Calculated properties

According to rVV10, BiAsSb2S6 (#8) has a formation energy from the elements of -0.32 eV/atom.
At the PBE level, Li3Ga2 (#166) shows a density of electronic states g(E) within roughly 0.2 eV on either side of the Fermi level of 0.188 states/eV per atom.
According to PBE, the (10-10) surface of MgS (P63mc) (7.0 Å film) has an electron affinity χ of 3.85 eV.
According to PW91, Lu2Si2O7 (#12) (remark: doubtful: it includes the strain energy of another functional's geometry) has a formation energy from the elements of -3.19 eV/atom.
According to r²SCAN, MgTiO3 (#12) (remark: doubtful: it includes the strain energy of another functional's geometry) has a formation energy from the elements of -3.20 eV/atom. Experiment gives MgTiO3 (R-3) a formation enthalpy of -1570 kJ/mol (298 K, Kubaschewski's thermochemical tables).
According to PBEsol+D3(BJ), BaSrS3 (#109) (remark: doubtful) has an electron band mass of 0.54 m_0.
According to PBEsol, ordered InAs0.25P0.25Sb0.5 (#6) (remark: doubtful) has a Debye temperature ΘD from the average sound velocity of 221.2 K.
At the SevenNet-l3i5 (machine-learned potential) level, SnF2 (#225) shows a formation energy from the elements of -2.25 eV/atom. Measurements on SnF2 (monoclinic, C2/c) find a formation enthalpy of -649 kJ/mol.
At the PBEsol level, Ga substituting for Sn in SnGeSi8 (R3m) (1 in 4) (remark: doubtful: it includes the strain energy of another functional's geometry) shows a substitutional energy of -0.42 eV.
At the HSE06@PBE level, a (100) slab of ordered Al0.5Ga0.5N (#29) (5.5 Å film) shows an IP of 6.49 eV.
According to r²SCAN, C_N (site 2 of 6) in Y3Sc2AlN6 (#156) (5.56% C) has a calculated largest gap near EF of 0.295 eV and a calculated HOMO-LUMO energy gap ΔEHL of 0.000 eV.
According to PBEsol, a (11-20) slab of ordered Mg0.5Hg0.5O (#156) (6.7 Å film) has a mean nearest-neighbour (NN) spacing of 1.987 Å, a slab thickness between the outermost nuclei of 5.680 Å and a shortest nearest-neighbor distance of 1.908 Å.
According to r²SCAN, Pb4Te3S (Pm-3m) (remark: doubtful: the cell and its end members may not have kept one structure) has a mixing energy relative to PbS and PbTe in the Fm-3m structure of 63.27 meV per atom.
At the PBEsol level, TiVO4 (Pc) shows a formation energy from the elements of -2.75 eV/atom.
According to PBE, a sheet of Si2Se3S has an electron affinity χ of 3.22 eV.
According to PBEsol, GaTa4Se8 (F-43m) has a mean atomic volume of 21.3 Å³/atom. Experimentally, it has a volume of 21.37 Å³/atom (293 K, diffraction).
At the PBE level, Ga_Si (site 2 of 3) in ordered Ge0.375Si0.625 (#35) (5% Ga) shows a calculated largest gap near EF of 0.363 eV and a calculated HOMO-LUMO energy gap ΔEHL of 0.000 eV.
According to LDA, a (11-20) slab of TlYS2 (#166) (5.9 Å film) has an electron affinity χ of 3.64 eV.
According to PBE+D3(BJ), the (11-20) surface of NaSbTe2 (R-3m) (10.9 Å film) has a calculated minimum direct band gap of 0.553 eV. In experiments on bulk NaSbTe2 (alloy, Fm-3m), the band gap is 0.47 eV.
At the optB88-vdW level, a (11-20) slab of Nb2CN (#187) (7.4 Å film) (remark: doubtful: it includes the strain energy of another functional's geometry) shows a surface energy γ of 3.07 J/m².
At the PBEsol level, Tl3InS4 (#97) shows a formation energy from the elements of -0.18 eV/atom.
According to PBEsol, Ge6SnC (Cm) has a formation energy from the elements of 0.31 eV/atom.
At the HSE06@PBE level, a sheet of PbGeS3 (#14) (1 layer) shows a calculated bandgap of 3.09 eV. Experimentally, bulk PbGeS3 (monoclinic, P21/c) has a band gap of 2.4 eV.
According to HSE06@PBE, a sheet of LiOH (#129) (1 layer) has an electron affinity χ of 0.97 eV.
At the PBE level, ordered Hf0.5Zr0.5SnS4 (#21) (remark: doubtful) shows a hole eff. mass (directional harmonic avg.) of 1.112 m_0.
At the PBEsol level, InGaS3 (#155) shows an a-axis lattice constant of 6.367 Å and a c lattice constant of 17.06 Å.
According to PBEsol, a (11-20) slab of WC-type TaN (5.9 Å film) has a surface energy γ of 3.40 J/m².
According to LDA, B2 PdCu (Pm-3m) has an average Fermi velocity of 3.766 10⁵ m/s.
At the optB88-vdW level, C_N in Ca2N (#166) (14.3% C) shows a density of electronic states g(E) within roughly 0.4 eV on either side of the Fermi level of 0.376 states/eV per atom.
According to PBE, the (10-10) surface of Ge3Sn (P-3m1) (10.8 Å film, hydrogen-capped) (remark: doubtful: it includes the strain energy of another functional's geometry) has a surface energy referenced to the bulk and molecular H2 of 0.326 J/m².
According to BLYP, the (11-20) surface of NaNbO3 (R3c) (11.0 Å film) has a calculated minimum direct band gap of 2.584 eV. When bulk NaNbO3 (Pbcm) is measured, the smallest direct gap is 4.45 eV (295 K, spectroscopic ellipsometry).
At the PBEsol level, neutral v_As (site 2 of 5) in ordered InP0.375As0.625 (#6) (32-atom cell, from the pure elements) shows a defect formation energy of 2.28 eV.